{"formula": "NiScZn4", "sg": "Pmma, #51", "case": "hafnium replacing scandium (Hf_{Sc}), 1 out of 4", "xc": "r²SCAN", "lattice constant a [Å]": 6.863, "lattice constant b [Å]": 3.997, "lattice constant c [Å]": 6.507, "mean distance from the doped site to its nearest neighbour [Å]": 2.486, "change in volume per atom [%]": -0.798}
{"formula": "Ru3Pd2Ni3Ge8", "sg": "Pm", "xc": "r²SCAN", "lattice constant a [Å]": 5.669, "lattice constant b [Å]": 3.221, "lattice constant c [Å]": 12.72}
{"formula": "Ir2MoRu4W", "sg": "Amm2, #38", "xc": "r²SCAN", "lattice constant a [Å]": 4.354, "lattice constant b [Å]": 5.465, "lattice constant c [Å]": 9.493}
{"formula": "Fe2NiPd", "sg": "I4/mmm, #139", "case": "aluminum replacing iron (Al_{Fe}), 1 out of 16", "xc": "GGA-PBEsol", "lattice constant a [Å]": 3.625, "lattice constant c [Å]": 7.337, "mean distance from the doped site to its 12 nearest neighbours [Å]": 2.598, "change in volume per atom [%]": 0.351}
{"formula": "AsCuMn", "sg": "P4/nmm, #129", "case": "cobalt replacing manganese (Co_{Mn}), 1 out of 8", "xc": "GGA-PBEsol", "lattice constant a [Å]": 3.563, "lattice constant c [Å]": 6.340, "mean distance from the doped site to its 5 nearest neighbours [Å]": 2.475, "change in volume per atom [%]": -1.113}
{"formula": "CHfRu3", "sg": "R-3m, #166", "xc": "r²SCAN", "lattice constant a [Å]": 5.740, "lattice constant c [Å]": 7.033, "density [g/cm³]": 12.26, "mean distance to the nearest neighbour [Å]": 2.198, "mean distance from Hf to its 12 nearest neighbours [Å]": 2.870}
{"formula": "InMg3Pd3", "sg": "R-3m, #166", "xc": "r²SCAN", "lattice constant a [Å]": 8.956, "lattice constant c [Å]": 5.488}
{"formula": "LiCoPO4", "sg": "C2/c", "xc": "r²SCAN", "lattice constant a [Å]": 5.447, "lattice constant b [Å]": 8.138, "lattice constant c [Å]": 6.168}
{"formula": "GeLu2Te", "sg": "I-42d, #122", "xc": "HSE06", "lattice constant a [Å]": 6.587, "lattice constant c [Å]": 13.34, "density [g/cm³]": 6.316, "mean distance to the nearest neighbour [Å]": 2.797, "mean distance from Ge to its 4 nearest neighbours [Å]": 2.723}
{"formula": "Hf2SnS4Se2", "sg": "P3m1", "xc": "r²SCAN+D3(BJ)", "lattice constant a [Å]": 3.686, "lattice constant c [Å]": 18.06}
{"formula": "NbPtSe2Te2", "case": "sheet", "xc": "r²SCAN", "lattice constant a [Å]": 3.686, "lattice constant b [Å]": 6.273, "mean distance to the nearest neighbour [Å]": 2.596, "height between the outermost atoms [Å]": 3.612, "mean distance from Se to its 3 nearest neighbours [Å]": 2.590}
{"formula": "Ni6PdPt", "sg": "P4/mmm, #123", "case": "indium replacing palladium (In_{Pd}), 1 out of 4", "xc": "r²SCAN", "lattice constant a [Å]": 3.630, "lattice constant c [Å]": 7.262, "mean distance from the doped site to its 12 nearest neighbours [Å]": 2.600, "change in volume per atom [%]": 1.170}
{"formula": "lautite (AsCuS)", "xc": "r²SCAN", "lattice constant a [Å]": 11.34, "lattice constant b [Å]": 3.770, "lattice constant c [Å]": 5.409, "experimental value": "a = 11.347, b = 3.753, c = 5.453 Å (298 K, diffraction, on the paper's own axes)"}
{"formula": "AuLaS2", "sg": "Pbcm, #57", "case": "phosphorus replacing sulfur (P_{S}) (5-fold site), 1 out of 16", "xc": "r²SCAN", "lattice constant a [Å]": 6.263, "lattice constant b [Å]": 7.450, "lattice constant c [Å]": 7.922, "mean distance from the doped site to its nearest neighbour [Å]": 2.482, "change in volume per atom [%]": 0.225}
{"formula": "As4HgMgSi2", "sg": "I-4, #82", "xc": "r²SCAN", "lattice constant a [Å]": 5.900, "lattice constant c [Å]": 10.88}
{"formula": "Al3CoRh2", "sg": "P4/mmm, #123", "xc": "r²SCAN", "lattice constant a [Å]": 2.944, "lattice constant c [Å]": 8.739}
{"formula": "As5Ga6InP2", "sg": "Imm2, #44", "case": "germanium replacing gallium (Ge_{Ga}) (site 5 of 6), 1 out of 12", "xc": "r²SCAN", "lattice constant a [Å]": 4.034, "lattice constant b [Å]": 4.029, "lattice constant c [Å]": 39.54, "mean distance from the doped site to its 4 nearest neighbours [Å]": 2.447, "change in volume per atom [%]": 0.794}
{"formula": "NbSe5", "case": "bromine replacing selenium (Br_{Se}) (next to 1 Nb and 2 Se) in a sheet, 1 out of 30", "xc": "GGA-PBEsol", "lattice constant a [Å]": 3.453, "lattice constant b [Å]": 12.55, "height between the outermost atoms [Å]": 4.681, "mean distance from the doped site to its 3 nearest neighbours [Å]": 2.907, "change in area per atom [%]": 0.703}
{"formula": "MgCd2Se3", "sg": "Imm2", "xc": "r²SCAN", "lattice constant a [Å]": 4.299, "lattice constant b [Å]": 12.87, "lattice constant c [Å]": 6.059}
{"formula": "Bi2Cs5K", "sg": "P-6m2, #187", "xc": "r²SCAN", "lattice constant a [Å]": 6.575, "lattice constant c [Å]": 12.05}
{"formula": "Ba2Li2S5Zr", "sg": "C2/m, #12", "case": "nickel replacing lithium (Ni_{Li}), 1 out of 6", "xc": "r²SCAN", "lattice constant a [Å]": 13.66, "lattice constant b [Å]": 4.032, "lattice constant c [Å]": 9.437, "mean distance from the doped site to its 4 nearest neighbours [Å]": 2.301, "change in volume per atom [%]": -1.618}
{"formula": "Al6Ru", "sg": "Cmcm, #63", "case": "chromium replacing ruthenium (Cr_{Ru}), 1 out of 4", "xc": "r²SCAN", "lattice constant a [Å]": 7.507, "lattice constant b [Å]": 6.493, "lattice constant c [Å]": 8.901, "mean distance from the doped site to its 10 nearest neighbours [Å]": 2.544, "change in volume per atom [%]": -0.166}
{"formula": "ZrMn6Sn6", "sg": "P6/mmm", "case": "In substituting for Sn (site 2 of 3), 1 in 18", "xc": "GGA-PBEsol", "lattice constant a [Å]": 5.316, "lattice constant c [Å]": 8.841, "mean distance from the doped site to its 6 nearest neighbours [Å]": 2.730, "change in volume per atom [%]": -0.015}
{"formula": "C2SiV4", "sg": "Cmcm, #63", "case": "germanium replacing silicon (Ge_{Si}), 1 out of 6", "xc": "r²SCAN", "lattice constant a [Å]": 3.041, "lattice constant b [Å]": 9.755, "lattice constant c [Å]": 10.29, "mean distance from the doped site to its 6 nearest neighbours [Å]": 2.467, "change in volume per atom [%]": 0.465}